CoGe$_{2}$ in I4/mcm was studied in vdW-DF3-opt2, where its V/N equals 13.8 Å3/atom.
Within PET-OMat-S (machine-learned potential), La$_{2}$RhPd in Amm2 is found to have a V/N of 24.9 Å3/atom.
Within PET-OMat-S (machine-learned potential), Sc6Ir3RuTl2 in I4mm is found to have a V/N of 19.1 Å3/atom.
Within DFT (LDA), rock-salt SnSe (+1.2% [110] uniaxial strain) is found to have a V/N of 25.6 Å3/atom. Measurements on unstrained SnSe (Fm-3m) find a volume of 27.27 Å³/atom (diffraction).
Within DFT-HSE06, TaCoRh in C2/m is found to have a V/N of 13.6 Å3/atom.
Within HSE06+D3(BJ), ZrS$_{2}$ in R-3m (under biaxial strain of -0.5% in the (0001) plane) is found to have a V/N of 21.4 Å3/atom.
CaAu$_{2}$ in Imma was studied in DFT-HSE06, where its V/N equals 22.8 Å3/atom. Measurements on it find a volume of 21.88 Å³/atom (diffraction).
Within PET-OMat-S (machine-learned potential), SrLaAuSTe2 in Cmcm (+1.6% biaxial strain in the (001) plane) is found to have a V/N of 30.2 Å3/atom.
Within DFT-r2SCAN, Mg$_{4}$ZnO$_{5}$ in I4/m (under biaxial strain of +0.5% in the (100) plane) is found to have a V/N of 9.4 Å3/atom.
Within PET-OMat-S (machine-learned potential), CsNa$_{2}$SbSeS$_{3}$ in Cm is found to have a V/N of 32.0 Å3/atom.
Within DFT-r2SCAN, TaRhNi$_{2}$ in P4/mmm is found to have a V/N of 12.9 Å3/atom.
CrPdNi$_{4}$ in F-43m was studied in DFT-PBEsol (remark: not the ground state), where its V/N equals 11.5 Å3/atom.
BaAl2O4 in P6322 was studied in MACE-MPA-0 (machine-learned potential), where its V/N equals 15.5 Å3/atom. Experimentally, it has a volume of 14.88 Å³/atom (diffraction).
NaLi$_{5}$H$_{4}$At$_{2}$ in C222 was studied in PET-MAD-S 1.6 (machine-learned potential), where its V/N equals 16.1 Å3/atom.
BaAl$_{2}$S$_{4}$ in I422 was studied in DFT-PBEsol, where its V/N equals 24.7 Å3/atom.
Within DFT (LDA), BaSrZnWO6 in F-43m is found to have a V/N of 12.5 Å3/atom.